DFT results

Q: What does r2SCAN+rVV10 give for SrI₂ [Pnma]?
A: The calculated energy gap is 4.3 eV.

Task: estimate the linear response in PBEsol result for PtTi₃N₂ [P6₃/mmc].
Answer: EPC constant λ 0.43

Q: What does HSE06 give for Hg₂GeO₄ [Fddd]?
A: The formation energy per atom is -0.9 eV/atom.

Q: What does LDA give for LiAlBr4 [Cmcm]?
A: The mass density is 3.85 g/cm3.

Q: What does PBEsol, quasi-harmonic to first order give for Er2Pd6B [Fm-3m]?
A: The direction-averaged linear CTE at 300 K from PBEsol is 10.3 ppm/°C, the DFT-PBEsol average linear TEC in the range 300–1000 K is 10.8 ppm/°C, the PBEsol Grüneisen parameter γ at 300 K is 1.95 and the (∂P/∂T)_V at 300 K from PBEsol is 4.90 MPa/K.

Task: estimate the HSE06 result for Ba₂CaB₆O₁₂ [R-3].
Answer: total magnetic moment per atom 0.0 μB per atom

Q: What does linear response in PBEsol give for Ti₂Os [I4/mmm]?
A: The EPC constant λ is 0.43.

Q: What does r2SCAN+rVV10 give for Au2TlP2 [Cmcm]?
A: The mass density is 10.50 g/cm3, the energy above the lowest-energy combination of other phases is -66 meV atom⁻¹, the cohesive energy Ec is 3.59 eV/atom and the N(EF) is 0.28 per eV per atom.

Q: What does r2SCAN+rVV10 give for CsSH [I4/m]?
A: The average volume per atom is 25 Å3/atom.

Q: What does r2SCAN+rVV10 give for Cs3Tl5 [C2/c]?
A: The formation energy per atom is -0.2 eV/atom.

Task: estimate the r2SCAN result for CsSnF3 [R3m].
Answer: mass density 4.49 g/cm3, energy above the lowest-energy combination of other phases 57 meV atom⁻¹ and cohesive energy Ec 3.97 eV/atom

Q: What does PBEsol give for HfH [P-3m1]?
A: The mass density is 12.40 g/cm3 and the N(EF) is 0.44 per eV per atom.

Task: estimate the r2SCAN result for Rh2Sb [Fm-3m].
Answer: average volume per atom 18 Å3/atom
As measured, Rh2Sb (Pnma) has a volume of 15.89 Å³/atom (diffraction).

Q: What does r2SCAN+rVV10 give for Cd₃SnSe₅ [C222]?
A: The electron effective mass is 0.15 m₀.

Task: estimate the r2SCAN result for ilmenite-type NaNbO3 [R-3].
Answer: static dielectric constant 14
Experiment gives NaNbO3 (Pbcm) a static permittivity of 600 (single crystal).

Q: What does a calculation of effective masses (r2SCAN on HSE06+D3's structure, without spin-orbit coupling) give for NaScSe₂ [R-3m]?
A: The smallest principal effective mass of holes is 0.39 m₀, the largest principal effective mass of holes is 3.27 m₀, the separation ΔE between the top valence band and the next lower band at the hole band edge is 0.00 eV, the minimum CB to CB+1 separation ΔE_min around the CBM is 1.56 eV, the closest approach in energy of the top valence band to the next lower band around the VBM is 0.00 eV and the average effective mass of the heavier carrier (r2SCAN) is 0.64 m₀.

Task: estimate the r2SCAN, of the electrons alone, at long wavelengths result for ordered K₀.₇₅Li₀.₂₅I [R3m].
Answer: optical anisotropy Δn 0.012 and refractive index 1.659

Q: What does r2SCAN with independent particles and HSE06's gap, at 589 nm give for SnWO₄ [P2₁3]?
A: The birefringence at 589 nm (if below the direct band gap) is 0.000 and the refractive index at 589 nm (for photon energies below the direct gap) is 2.12.

Q: What does vdW-DF3-opt2 give for Hg₂AuNbF₆ [P-31m]?
A: The mass density is 8.45 g/cm3, the energy above the lowest-energy combination of other phases is 32 meV atom⁻¹ and the N(EF) is 0.08 per eV per atom.

Q: What does HSE06 give for β-ZrNBr?
A: The calculated smallest direct gap is 3.05 eV.

Task: estimate the Boltzmann equation in PET-OMat, on a structure that the potential relaxed and DFT didn't result for BaPr₂Zn₄S₈ [P2/m] (temperature: 300).
Answer: coherence fraction κC/κL at 300 K (MLIP, BTE) 13 %, four-phonon scattering fraction for heat-carrying phonons at 300 K (BTE, MLIP) 9 % and thermal-conductivity-weighted median phonon mean free path at 300 K from the BTE with a machine-learning interatomic potential 15.5 nm

Task: estimate the r2SCAN, of the electrons alone, at long wavelengths result for KY(CO₃)₂ [P312].
Answer: refractive index 1.589 and optical anisotropy Δn 0.171

Q: What does a symmetry test for polarity (on r2SCAN+rVV10's structure) give for K₂OsO₂(OH)₄ [I4/mmm]?
A: The ideal polarisation reversal field is 0.0 MV/cm.

Task: estimate the r2SCAN result for BaSbS₂I [Cmcm].
Answer: calculated energy gap 1.5 eV